SnS2 (I-42d) by LDA => B$_{0}$ 24 GPa [experiment: SnS2 (berndtite, P-3m1): bulk modulus 29 GPa (single crystal, isothermal, linear P-V fit to 5 GPa, static compression)]
cubic PbCdCs$_{2}$Cl$_{6}$ (Fm$\bar{3}$m) by PET-MAD-S 1.6 (machine-learned potential) => B$_{0}$ 29 GPa
cubic Cu (Fm$\bar{3}$m) by PBE => B$_{0}$ 142 GPa [experiment: bulk modulus 138 GPa (293 K)]
cubic ZnNiNb$_{6}$ (Pm$\bar{3}$) by PET-OMat-S (machine-learned potential) => B$_{0}$ 160 GPa
zinc-blende ZnSe (F-43m) by Stillinger-Weber (force field) => B$_{0}$ 63 GPa [experiment: bulk modulus 60 GPa (zincblende)]
GaAlAsSb (R3m) by PET-MAD-S 1.6 (machine-learned potential) => B$_{0}$ 59 GPa
Ni (Fm-3m) by AM05 => B$_{0}$ 227 GPa [experiment: bulk modulus 186 GPa (isothermal)]
rhombohedral Mg$_{2}$PBr (R3m), in the unit cell of Mg$_{2}$PI by PET-OMat-S+D3(BJ) (machine-learned potential) => B$_{0}$ 12 GPa
cubic NaPF$_{6}$ (Fm$\bar{3}$m) by PBE => B$_{0}$ 31 GPa
Cd4SSe2Te (Cm) by Stillinger-Weber (force field) => B$_{0}$ 52 GPa
B2 RuTi (Pm$\bar{3}$m) by PET-MAD-S 1.6 (machine-learned potential) => B$_{0}$ 167 GPa
wurtzite CdTe (P63mc) by r2SCAN => B$_{0}$ 40 GPa [experiment: CdTe (F-43m): bulk modulus 42.9 GPa]
cubic CsSnI3 (Pm-3m) by LDA => B$_{0}$ 25 GPa
rutile-type CoF$_{2}$ by r2SCAN => B$_{0}$ 120 GPa [experiment: bulk modulus 104 GPa (at room temperature, by x-ray diffraction under pressure)]
orthorhombic Bi$_{2}$O$_{3}$ (Fdd2) by PET-OMAD-S (machine-learned potential) => B$_{0}$ 47 GPa [experiment: Bi2O3 (alpha, monoclinic, P21/c): bulk modulus 85.4 GPa (powder, 300 K, high-pressure synchrotron XRD)]
tetragonal Y$_{2}$O$_{2}$Se (I4/mmm) by PBEsol => B$_{0}$ 90 GPa
monoclinic Ga$_{6}$N$_{5}$P (Cm) by GFN1-xTB (tight binding) => B$_{0}$ 86 GPa
WC-type TaN by r2SCAN => B$_{0}$ 361 GPa [experiment: bulk modulus 369 GPa (powder, synchrotron XRD in a diamond anvil cell to 41 GPa)]
cubic Pd$_{3}$V (Pm$\bar{3}$m) by PBE (remark: not the ground state) => B$_{0}$ 180 GPa [experiment: Pd3V (I4/mmm): bulk modulus 180.3 GPa (ultrasonic sound velocities at 10 MHz)]
antifluorite Rb$_{2}$S (Fm$\bar{3}$m) by LDA => B$_{0}$ 24 GPa
trigonal Zn$_{3}$Mg$_{5}$S$_{7}$Se (P3m1) by PET-OMat-S (machine-learned potential) => B$_{0}$ 58 GPa
cubic Se (Pm$\bar{3}$m) by LDA => B$_{0}$ 86 GPa [experiment: Se (phase not stated): bulk modulus 9.1 GPa (298 K, isothermal)]
rhombohedral ordered Zr$_{0.8}$Ti$_{0.2}$O$_{2}$ (R$\bar{3}$m) by SevenNet-l3i5 (machine-learned potential) => B$_{0}$ 235 GPa
tetragonal Cs$_{3}$BrI$_{2}$ (P4/mmm) by PBEsol => B$_{0}$ 14 GPa